K2Na2BaSb2 (No. 166) was studied in HSE06, where its computed band gap equals 1.43 eV.
In3PS2 (No. 156) was studied in HSE06, where its computed band gap equals 1.14 eV.
Within HSE06, LiYMgSb2 (No. 156) is found to have a computed band gap of 0.86 eV.
Within HSE06, RbBaIrH6 (No. 166) is found to have a computed band gap of 4.36 eV.
Mo6Mn (No. 148) was studied in r2SCAN, where its computed band gap equals 0.00 eV.
AgBiTeI2 (P3m1) was studied in HSE06, where its computed band gap equals 1.09 eV.
Within HSE06, InSbSe (No. 156) is found to have a computed band gap of 0.36 eV.
Within HSE06, olivine-type Ca2SiSe4 is found to have a computed band gap of 3.46 eV.
Within r2SCAN+rVV10, BaCaBe4As4 (No. 164) is found to have a computed band gap of 0.22 eV.
Within HSE06, LuCuSe2 (No. 156) is found to have a computed band gap of 2.08 eV.
Within HSE06, arsenopyrite-type FeAsTe is found to have a computed band gap of 0.10 eV.
Within r2SCAN, Hf3TiO8 (No. 3) is found to have a computed band gap of 3.79 eV.
Within HSE06, Cs2BeTiO4 (F-43m) is found to have a computed band gap of 6.06 eV.
Within HSE06, zinc-blende BeS (F-43m) is found to have a computed band gap of 4.09 eV. Experiment gives it a band gap of 5.5 eV.
TlCuZrSe3 (No. 63) was studied in HSE06, where its computed band gap equals 1.05 eV.
Within r2SCAN, Ca6La6O3(BO3)8 (No. 8) is found to have a computed band gap of 5.09 eV.
Na7Sn2H (Cmcm) was studied in r2SCAN, where its computed band gap equals 0.00 eV.
Within HSE06+D3, PbLaTe2I (Pmm2) is found to have a computed band gap of 0.55 eV.
calcium magnesium silicide (No. 216) was studied in HSE06, where its computed band gap equals 1.08 eV. In experiments on CaMgSi (Pnma), the band gap is 0.26 eV (photoemission).
Within HSE06, Hg2SnSe4 (Pmn21) is found to have a computed band gap of 1.22 eV.
β-SnSe (Cmcm) was studied in HSE06, where its computed band gap equals 0.48 eV. Measurements on SnSe (Pnma) find a band gap of 0.88 eV (polycrystal, 95% dense, UV-Vis-NIR reflectance).
hafnium carbodiimide (No. 224) was studied in HSE06, where its computed band gap equals 4.12 eV.
Within r2SCAN, Ga3(AsO4)(PO4)2 (No. 82) is found to have a computed band gap of 4.93 eV.
Within evGW0, potassium iodate (No. 33) is found to have a computed band gap of 5.73 eV. In experiments on KIO3 (P1), the optical gap is 4.02 eV (single crystal, 298 K, optical absorption edge).
Within r2SCAN, Tl6UO12 (R-3) is found to have a computed band gap of 0.62 eV.
LiVMo3O12 (No. 6) was studied in HSE06, where its computed band gap equals 3.83 eV.
SrVO3F (No. 62) was studied in HSE06, where its computed band gap equals 4.44 eV.
Within r2SCAN+rVV10, CaSn3F8 (No. 206) is found to have a computed band gap of 3.95 eV.
RbY2CuSe4 (No. 63) was studied in HSE06, where its computed band gap equals 1.70 eV.
Within r2SCAN+rVV10, NaLiS (No. 62) is found to have a computed band gap of 4.05 eV.
RaHgTeS (No. 36) was studied in G0W0 with spin-orbit coupling, where its computed band gap equals 1.64 eV.
KSrP (No. 62) was studied in r2SCAN+rVV10, where its computed band gap equals 2.01 eV.